Simulation summary

CsRbCl2 (space group P-3m1, No. 164), +3% biaxial strain in the (0001) plane
functional: DFT (PBEsol)
volume: 39 Å³/atom

Hg4TeSe2S (space group P-42m, No. 111)
functional: DFT (r2SCAN)
volume: 30 Å³/atom

MgCd2SeTe2 (space group Cm, No. 8), +1.5% uniaxial strain along [010]
functional: DFT (PBEsol)
volume: 32 Å³/atom

K2BrI (space group P4/mmm)
functional: PET-MAD-S 1.6+D3(BJ) (machine-learned potential)
volume: 34 Å³/atom

Ti3NbAl2C2 (space group P-6m2)
functional: DFT-LDA
volume: 13 Å³/atom

SnSi3 (space group R3m, No. 160)
functional: SevenNet-0 (machine-learned potential)
volume: 23 Å³/atom

Hf2Zr3C5 (space group R-3m, No. 166)
functional: PET-OMAD-S (machine-learned potential)
volume: 13 Å³/atom

InGa2P2As (space group P3m1, No. 156)
functional: PET-MAD-S 1.6 (machine-learned potential)
volume: 23 Å³/atom

Co3Pd2Ge2Si3 (space group Cmmm, No. 65)
functional: DFT (PBEsol)
volume: 13 Å³/atom

WMo3N4 (space group P-6m2, No. 187)
functional: MACE-MPA-0 (machine-learned potential)
volume: 10 Å³/atom

BaCaZr2O6 (space group P4/mmm, No. 123), started as P4/mmm (form 2)
functional: SevenNet-0 (machine-learned potential)
volume: 15 Å³/atom

C15 ScAl2 (space group Fd-3m, No. 227), at 10 GPa
functional: DFT (r2SCAN)
volume: 16 Å³/atom

In4NPAs2 (space group I-4, No. 82)
functional: DFT (PBEsol)
volume: 24 Å³/atom

Na6ZnSn2 (space group C2/m, No. 12)
functional: PET-MAD-S 1.6 (machine-learned potential)
volume: 28 Å³/atom
expt.: volume 28.26 Å³/atom (293 K, diffraction)

Mo2Se3Te (space group Imm2), -0.75% biaxial strain in the (010) plane
functional: PET-MAD-S 1.6+D3(BJ) (machine-learned potential)
volume: 22 Å³/atom

Cd3ZnTe4 (space group P-43m, No. 215)
functional: DFT-LDA
volume: 32 Å³/atom

WMo3S6Se2 (space group Cm)
functional: GFN1-xTB (tight binding)
remark: doubtful: it relaxed to a cell whose proportions differ from the given one's by over 8%
volume: 18 Å³/atom

PbZnTe2 (space group P6_3mc, No. 186)
functional: DFT-LDA
volume: 32 Å³/atom

MgGe2SnTe5 (space group P3m1, No. 156), -1.5% uniaxial strain along [0001]
functional: rev-vdW-DF2
volume: 28 Å³/atom

WMoS2Se2 (space group P-6m2, No. 187)
functional: optB86b-vdW
volume: 19 Å³/atom

PbTiO2Se (space group P4mm, No. 99)
functional: RPBE
volume: 19 Å³/atom

TlAl2CAs (space group P4mm, No. 99)
functional: revTPSS
volume: 20 Å³/atom

RhNiCu (space group Fmm2)
functional: DFT (PBE)
volume: 13 Å³/atom

WReS2Se2 (space group P-6m2, No. 187)
functional: rev-vdW-DF2
volume: 19 Å³/atom

PbFCl (space group F-43m, No. 216)
functional: DFT-LDA
volume: 22 Å³/atom
expt.: PbFCl (P4/nmm): volume 20.31 Å³/atom (diffraction)

NaTl-type LiZn
functional: MACE-MPA-0 (machine-learned potential)
volume: 15 Å³/atom
expt.: volume 15.14 Å³/atom (diffraction)

Sc (space group Fm-3m)
functional: DFT (PBE)
volume: 25 Å³/atom
expt.: volume 23.41 Å³/atom (diffraction)

Gd2MnAlO6 (space group R-3)
functional: DFT (PBE)
volume: 11 Å³/atom

AgCu11Al4 (space group P-4m2, No. 115)
functional: DFT (PBE)
volume: 13 Å³/atom

In2PAs (space group Ima2, No. 46)
functional: DFT (PBEsol)
volume: 27 Å³/atom

Pt3Cd3Ge2 (space group Pmm2)
functional: DFT (PBEsol)
volume: 18 Å³/atom

TiNiCu (space group I4mm), +2% uniaxial strain along [110]
functional: vdW-DF2
volume: 14 Å³/atom